{"formula": "ordered Sn0.3Si0.7", "sg": "Imm2", "case": "neutral point defect Va_Si (site 1 of 7), 30-atom simulation cell", "xc": "rev-vdW-DF2", "DOS within ~0.4 eV of EF [states/eV per atom]": 0.205}
{"formula": "CaSc2SiN4", "sg": "Cmcm", "xc": "DFT (PBEsol)", "calculated widest gap in the density of states around EF [eV]": 0.993, "calculated HOMO-LUMO energy gap ΔEHL [eV]": 0.993}
{"formula": "ordered In0.5Ga0.5Se", "sg": "Imm2", "case": "2D form, N = 2 layers", "xc": "HSE06+D3", "calculated Eg (direct) [eV]": 2.070}
{"formula": "Se3S5", "sg": "P1", "xc": "rev-vdW-DF2", "remark": "doubtful", "reciprocal of the direction-averaged inverse hole effective mass [m_e]": 0.913}
{"formula": "TiTaNbRu3", "sg": "P4mm", "case": "(110) surface, 4.3 Å film", "xc": "HSE06 hybrid DFT", "remark": "doubtful: it includes the strain energy of another functional's geometry", "surface energy γ [J m⁻²]": 2.49}
{"formula": "BaSrCrO4", "sg": "P21/m", "case": "(010) surface, film 14.4 angstroms in thickness", "xc": "SevenNet-l3i5 (machine-learned potential)", "surface energy γ [J m⁻²]": 0.43}
{"formula": "SnCl2", "sg": "C2/m", "case": "neutral Sn vacancy (6-fold site), 27-atom cell", "xc": "rVV10", "calculated widest gap in the density of states around EF [eV]": 1.197, "calculated HOMO-LUMO energy gap ΔEHL [eV]": 1.121, "experiment": "undoped SnCl2 (Pnma): band gap 3.9 eV (300 K, diffuse reflectance)"}
{"formula": "NiCr2S4", "sg": "I41/amd", "case": "point defect Zn_Ni, 1 out of 4", "xc": "WC", "remark": "doubtful", "DOS within ~0.4 eV of EF [states/eV per atom]": 0.434, "spin polarization ratio near the Fermi energy [%]": 66.66, "net spin magnetic moment per cell [μB]": 18.29, "highest spin moment of any atom [μB]": 2.535}
{"formula": "Fe5Ir4", "sg": "I4/mmm", "xc": "MACE-MPA-0 (machine-learned potential)", "E_f [eV per atom]": 0.00}
{"formula": "ScPtZn", "sg": "Cmcm", "xc": "r2SCAN meta-GGA", "lattice parameter a [Å]": 4.233, "b-axis length [Å]": 9.249, "c [Å]": 5.241, "experiment": "a = 4.253, b = 9.184, c = 5.233 Å (single crystal, single-crystal X-ray diffraction, on the paper's own axes)"}
{"formula": "MgVO3", "sg": "Cmcm", "case": "(010) surface, 10.1 Å film", "xc": "HSE12s", "calculated E_gap [eV]": 4.66}
{"formula": "Sr2Ir2InSi", "sg": "P4mm", "xc": "BEEF-vdW", "DOS within ~0.4 eV of EF [states/eV per atom]": 0.494}
{"formula": "PtPdNi2Si2", "sg": "P4mm", "xc": "DFT (PBEsol)", "DOS within ~0.4 eV of EF [states/eV per atom]": 0.193, "G_VRH [GPa]": 77.12, "Hill-averaged Young's modulus [GPa]": 207.4, "elastic stiffness coefficient c11 [GPa]": 281.8, "elastic stiffness coefficient c12 [GPa]": 194.8, "elastic stiffness coefficient c13 [GPa]": 167.6}
{"formula": "Ta3MoIr8Co4", "sg": "Cm", "xc": "BLYP", "calculated E_gap [eV]": 0.00}
{"formula": "Na4TiO4 (sodium orthotitanate)", "sg": "P-1", "xc": "HISS", "calculated widest gap in the density of states around EF [eV]": 5.799, "calculated HOMO-LUMO energy gap ΔEHL [eV]": 5.799}
{"formula": "IrNi5", "sg": "P-62m", "case": "(10-10) surface, film 15.0 angstroms in thickness", "xc": "DFT-LDA", "total magnetic moment per atom [μ_B/atom]": 0.61}
{"formula": "WPt5", "sg": "Cmmm", "case": "(100) surface, film 5.8 angstroms in thickness", "xc": "r2SCAN+SOC", "calculated E_gap [eV]": 0.00}
{"formula": "ordered Cs0.5Rb0.5TlI2", "sg": "P2/m", "case": "point defect Pb_Tl (site 1 of 2), 1 out of 8", "xc": "HSE06 hybrid DFT", "calculated widest gap in the density of states around EF [eV]": 2.304, "calculated HOMO-LUMO energy gap ΔEHL [eV]": 1.221, "net spin magnetic moment per cell [μB]": 1, "highest spin moment of any atom [μB]": 0.504}
{"formula": "hexagonal cadmium telluride", "case": "point defect Si_Te, 1 out of 18", "xc": "r2SCAN+SOC", "remark": "doubtful: it includes the strain energy of another functional's geometry", "energy of substitution [eV]": 3.61}
{"formula": "Ge7S3SeTe3", "sg": "P1", "case": "neutral point defect Se_S (site 2 of 3), 70-site supercell, all Δμ = 0 relative to the elemental phases", "xc": "HSE06 hybrid DFT", "remark": "doubtful: it includes the strain energy of another functional's geometry", "formation energy E_f [eV]": -0.03}
{"formula": "Mg3Nb6O11", "sg": "P-3m1", "case": "point defect W_Nb, 1 out of 12", "xc": "r2SCAN meta-GGA", "energy of substitution [eV]": 1.82}
{"formula": "BaAuCu", "sg": "P-6m2", "case": "neutral Au-on-Cu antisite, 24-atom cell", "xc": "r2SCAN+SOC", "remark": "doubtful", "DOS within ~0.4 eV of EF [states/eV per atom]": 0.396}
{"formula": "YSiTe3", "sg": "P-31m", "case": "sheet, 1 layer", "xc": "r2SCAN+D3(BJ)", "ionization potential (IP) [eV]": 5.94}
{"formula": "Y4PdNi", "sg": "C2/c", "case": "(001) surface, film 7.7 angstroms in thickness", "xc": "AM05", "DOS within ~0.2 eV of EF [states/eV per atom]": 1.258}